Simulation summary

In6Mg5Y (space group Immm) was studied in r2SCAN, where its bare Drude plasma energy equals 6.04 eV, its minimum unscreened ħω_p over polarizations equals 5.74 eV, its lowest-energy plasmon equals 11.78 eV, its Q_LSP (−ε′/ε″) at 633 nm equals 0.79, its solar absorptivity of the opaque material equals 23 % and its visible light transmittance of a 10 nm film equals 17 %.
Bi2TlNa2Rb3 (space group P3m1) was studied in r²SCAN+rVV10, where its volume per atom equals 39.8 Å^3/atom.
SnScAuSe3 (space group Pnma) was studied in r²SCAN+rVV10, where its Bader volume averaged over Au sites equals 25.7 Å³, its Bader volume averaged over Sc sites equals 11.0 Å³, its Bader volume averaged over Sn sites equals 21.6 Å³ and its Bader volume averaged over Se sites equals 29.5 Å³.
Pt2FeHf (space group P4/mmm) was studied in r2SCAN, where its Hf-5d N(EF) per eV per Hf atom equals 0.25, its Fe-3d N(EF) per eV per Fe atom equals 0.64 and its Pt-5d N(EF) per eV per Pt atom equals 0.17.
Measurements on In5AgS8 (alloy, Fd-3m) find an electron mass of 0.2 m_e (fit to temperature-dependent Hall data). cubic In5AgS8 was studied in r2SCAN, where its conduction-band effective mass equals 0.13 m0.
Within r2SCAN, Li7PuO6 (space group R3) is found to have an absolute value of the spin moment μS at the Pu site (SOC included) of 2.53 μ_B and a net μ_spin (SOC) of 2.83 μB per formula unit.
C40H24S2 (space group P-1) was studied in r²SCAN+rVV10, where its electron occupation of the 2p subshell per carbon atom equals 3.1, its barycentre of the filled part of the C 2p band referenced to the valence band edge Ev equals -5.82 eV, its electron occupation of the 1s subshell per hydrogen atom equals 0.7, its barycentre of the filled part of the H 1s band referenced to the valence band edge Ev equals -6.54 eV, its electron occupation of the 3p subshell per sulfur atom equals 3.9 and its barycentre of the filled part of the S 3p band referenced to the valence band edge Ev equals -4.22 eV.
TeSe3O (space group P1) was studied in r²SCAN+rVV10 shifted to the HSE06 gap, where its static refractive index n(0) equals 2.98, its clamped-ion dielectric permittivity ε(∞) equals 8.89, its refractive index at a wavelength of 589 nm equals 3.93, its static electronic birefringence equals 0.589, its birefringence value (Δn) at λ = 589 nm equals 1.808 and its lowest photon energy with direct absorption coefficient α_dir ≥ 1 μm⁻¹ equals 2.11 eV.
Within r2SCAN, AgSbF4 (space group I4_1md) is found to have a Bader volume averaged over Ag sites of 23.2 Å³, a Bader volume averaged over Sb sites of 14.9 Å³ and a Bader volume averaged over F sites of 16.1 Å³.
AlVZr2 (space group P4/mmm) was studied in r2SCAN, where its Zr-4d N(EF) per eV per Zr atom equals 0.67, its V-3d N(EF) per eV per V atom equals 0.60 and its Al-3p N(EF) per eV per Al atom equals 0.22.
Hf3MgN (space group Cmcm) was studied in r2SCAN, where its stiffness coefficient c11 equals 290 GPa, its stiffness coefficient c12 equals 73.9 GPa, its stiffness coefficient c13 equals 79.6 GPa, its stiffness coefficient c22 equals 185 GPa, its stiffness coefficient c23 equals 69.9 GPa and its stiffness coefficient c33 equals 205 GPa.
Within r²SCAN+U, Ag3UCl2F6 (space group C2/m) is found to have a 300 K effective density of valence-band states NV of 1e+20 cm⁻³, a splitting between the top valence band and the next same-spin band of 0.01 eV and an absolute energy difference between the majority- and minority-spin VBMs of 0.00 eV.
As measured, CrYbSb3 (Pbcm) has a volume of 23.88 Å³/atom (295 K, diffraction). CrYbSb3 (space group Pbcm) was studied in r2SCAN, where its volume per atom equals 24.4 Å^3/atom.
Measurements on MoTe2 (P63/mmc) find a volume of 24.96 Å³/atom (diffraction). molybdenum ditelluride (MoTe2) (space group C2/m) was studied in r²SCAN+rVV10, where its volume per atom equals 26.2 Å^3/atom.
BaSeO3 (space group Pnma) was studied in HSE06, where its computed Eg (direct) equals 5.53 eV and its bandgap calculated with spin–orbit coupling (SOC) equals 5.44 eV.
orthorhombic perovskite ytterbium chromite was studied in r²SCAN+U, where its minimum Cr–O interatomic distance equals 1.98 angstrom and its minimum Yb–O interatomic distance equals 2.21 angstrom.
Within r2SCAN, SnRu3Sc2 (space group P-3m1) is found to have a minimum Sc–Ru interatomic distance of 2.70 angstrom and a minimum Ru–Sn interatomic distance of 2.72 angstrom.
L12 YPd3 (space group Pm-3m) was studied in r2SCAN, where its shear modulus equals 58.3 GPa, its modulus of elasticity equals 153 GPa, its lateral contraction ratio ν equals 0.31, its ρ equals 9.87 g cm⁻³, its inverse volume compressibility equals 138 GPa and its universal elastic anisotropy index equals 0.31.
AgPt6W (space group P4/mmm) was studied in r2SCAN, where its interband ε2 averaged over 800–2500 nm equals 59.
K2Zn2MnTe4 (space group C2/m) was studied in r²SCAN+rVV10, where its E_above_hull equals 41 meV per atom, its atomisation energy per atom equals 2.87 eV/atom, its ρ equals 4.79 g cm⁻³ and its heat of formation with spin-orbit effects included equals -0.786 eV/atom.
Within r²SCAN+rVV10 shifted to the HSE06 gap, zero-dimensional perovskite SnCs4Br6 is found to have a n⊥c (λ = 589 nm) of 1.88 and a nc(589 nm) of 1.89.
Ni2SrF8 (space group C2) was studied in r²SCAN+U shifted to the HSE06 gap, where its static refractive index n(0) equals 1.69, its clamped-ion dielectric permittivity ε(∞) equals 2.86, its refractive index at a wavelength of 589 nm equals 1.76, its static electronic birefringence equals 0.148, its birefringence value (Δn) at λ = 589 nm equals 0.154 and its Abbe no. equals 11.
ScLaGe (space group I4/mmm) was studied in r2SCAN, where its electron occupation of the 5d subshell per lanthanum atom equals 2.2, its La 5d-band center vs. EF (occupied states) equals -1.56 eV, its electron occupation of the 4f subshell per lanthanum atom equals 0.1, its La 4f-band center vs. EF (occupied states) equals -1.24 eV, its electron occupation of the 3d subshell per scandium atom equals 1.7 and its Sc 3d-band center vs. EF (occupied states) equals -1.42 eV.
Within r²SCAN + spin-orbit coupling, Cs2H2Po (space group C2/c) is found to have a r2SCAN+SOC band gap of 2.38 eV.